Calculated properties

* SnGe₆ (No. 148): r2SCAN+rVV10 bulk modulus 67 GPa
* PbVO₃(OH) (No. 7): r2SCAN+rVV10 bulk modulus 30 GPa
* K₂PbHgTe₄ (No. 121): r2SCAN+rVV10 bulk modulus 21 GPa
* tricopper antimonide (No. 194): r2SCAN+rVV10 bulk modulus 117 GPa
* titanium dioxide (No. 12): r2SCAN+U bulk modulus 189 GPa [experiment: TiO2 (rutile, P42/mnm): bulk modulus 206 GPa]
* Ti₁₃Ta₂NbN₁₆ (No. 123): DFT (r2SCAN) bulk modulus 304 GPa
* TiFeCo (No. 74): DFT (r2SCAN) bulk modulus 157 GPa
* Mg₂ZrTe₄ (No. 10): r2SCAN+rVV10 bulk modulus 44 GPa
* PtZn15Sn8Si8P32 (P-4): DFT (r2SCAN) bulk modulus 83 GPa
* BaCu₂GeS₄ (No. 152): DFT (r2SCAN) bulk modulus 63 GPa
* LaYbAsTe (No. 123): r2SCAN+rVV10 bulk modulus 58 GPa
* Y₄Zr₄N₇ (No. 10): DFT (r2SCAN) bulk modulus 190 GPa
* neodymium oxysulfide (No. 164): DFT (r2SCAN) bulk modulus 115 GPa
* Li₂Co₃O₆ (No. 164): r2SCAN+U+rVV10 bulk modulus 117 GPa
* CaIn₂As₂ (No. 166): DFT (r2SCAN) bulk modulus 53 GPa
* chalcopyrite-type zinc silicon phosphide: DFT (r2SCAN) bulk modulus 94 GPa [experiment: bulk modulus 97.5 GPa (powder)]
* CsCo₂₄Ge₂₆ (No. 6): DFT (r2SCAN) bulk modulus 53 GPa
* CoRuSbTe₃ (No. 4): r2SCAN+rVV10 bulk modulus 109 GPa
* Ca₂Mg₂ThGe₃O₁₂ (No. 142): DFT (r2SCAN) bulk modulus 137 GPa
* Rh₂In₂Sn (No. 164): DFT (r2SCAN) bulk modulus 135 GPa
* germanium dioxide (No. 61): r2SCAN+rVV10 bulk modulus 235 GPa [experiment: GeO2 (rutile type, P42/mnm): bulk modulus 250 GPa]
* TiCoGa₅ (No. 123): DFT (r2SCAN) bulk modulus 122 GPa
* Rh₃PdBe₃ (No. 107): DFT (r2SCAN) bulk modulus 217 GPa
* TlAgMgCdSe₄ (No. 7): DFT (r2SCAN) bulk modulus 48 GPa